| Compound | Symmetry | Functional | Atomic volume [Å³ per atom] | experimental value |
|---|---|---|---|---|
| EuIn2 | P63/mmc | r2SCAN | 28 | volume 28.11 Å³/atom (diffraction) |